According to HSE06, 6H-CdI2 (P-3m1) has a calculated bandgap of 3.12 eV. Measurements on CdI2 (P63mc) find a band gap of 3.2 eV (an indirect gap, at an unstated temperature, by optical absorption, on a single crystal).

At the r2SCAN+rVV10 level, monoclinic GeSiN2O(0 1 0) surface (Cm) (film thickness 4.5 Å) shows a calculated bandgap of 1.19 eV.

At the PBE0@PBE level, orthorhombic HfGeTe4(1 1 0) surface (Cmc2_1) (film thickness 11.5 Å) shows a calculated bandgap of 1.58 eV. When bulk HfGeTe4 (Cmc21) is measured, the optical gap is 0.6 eV (assuming an indirect gap, at room temperature, from a Tauc plot of absorption).

According to LDA, tetragonal LuNi2B2C(1 0 0) surface (I4/mmm) (film thickness 6.8 Å) has a calculated bandgap of 0.00 eV. Experiment gives bulk LuNi2B2C (I4/mmm) a band gap of 0 eV (a metal, no gap).